Simulation summary

| Formula | Symmetry | Case | experiment | Theory | Volume [Å³/atom] |
|---|---|---|---|---|---|
| Fe2CoNiB4 | Pm | biaxial ε_∥ = +1%, (001) plane | - | PET-OMat-S (machine-learned potential) | 8.0 |
| EuCo3Ag2 | P6/mmm | - | - | DFT-PBEsol | 16.1 |
| Mo2Ir | Fm-3m | - | - | DFT-PBEsol | 17.7 |
| Sc2YN3 | I4/mmm | - | - | PET-OMat-S (machine-learned potential) | 12.7 |
| CsCl-type LiAu | Pm-3m | +2% biaxial strain in the (111) plane | - | AM05 | 14.9 |
| Al5P2As2Sb | I-4m2 | - | - | DFT-PBEsol | 23.0 |
| PtNiCu2 | C2/m | biaxial ε_∥ = +1.5%, (010) plane | - | PET-OMat-S (machine-learned potential) | 12.8 |
| HfZrAs3Se | P4mm | biaxial ε_∥ = +2%, (110) plane | - | PET-OMat-S (machine-learned potential) | 20.1 |
| quartz (SiO2) | P3221 | - | volume 12.55 Å³/atom (diffraction) | DFT (LDA) | 11.5 |
| TiVO4 | I-4m2 | biaxial ε_∥ = -3%, (110) plane | - | DFT-PBE | 11.0 |
| argutite (GeO2) | - | - | volume 9.23 Å³/atom (diffraction) | PET-MAD-S 1.6 (machine-learned potential) | 9.3 |
| Be2TaVC2 | P-6m2 | - | - | PET-OMat-S (machine-learned potential) | 8.7 |
| WZ AlAs | - | - | AlAs (F-43m): volume 22.67 Å³/atom (diffraction) | GFN1-xTB (tight binding) | 21.7 |
| CsLuSeTe | Pmm2 | - | - | PET-MAD-S 1.6 (machine-learned potential) | 45.9 |
| NaLiAg2In4S8 | C2 | biaxial ε_∥ = +3%, (001) plane | - | DFT-PBEsol | 24.9 |
| PtS2 | P63/mmc | - | PtS2 (P-3m1): volume 18.26 Å³/atom (diffraction) | optB88-vdW | 18.8 |
| La3Ni4Si4 | Immm | biaxial ε_∥ = -0.5%, (001) plane | - | PET-MAD-S 1.6 (machine-learned potential) | 18.3 |
| Pt3Bi2Se2 | I213 | uniaxially strained by -2% along [110] | - | DFT-PBE | 23.3 |
| HfTaTi2Si4 | Pmmm | P = 3 GPa | - | DFT-PBEsol | 14.9 |
| HfSnS4 | P-4m2 | - | - | DFT-PBEsol | 20.8 |
| Ba3Zr2SnO9 | P4/mmm | P = 4 GPa | - | DFT-PBE | 14.6 |
| Al | Im-3m | - | Al (Fm-3m): volume 16.41 Å³/atom (diffraction) | revPBE+D3(BJ) | 15.3 |
| antiperovskite Na3OI | - | biaxial ε_∥ = -1.2%, (001) plane | - | DFT (LDA) | 19.0 |
| WS3 | Imma | - | - | DFT-PBEsol | 18.8 |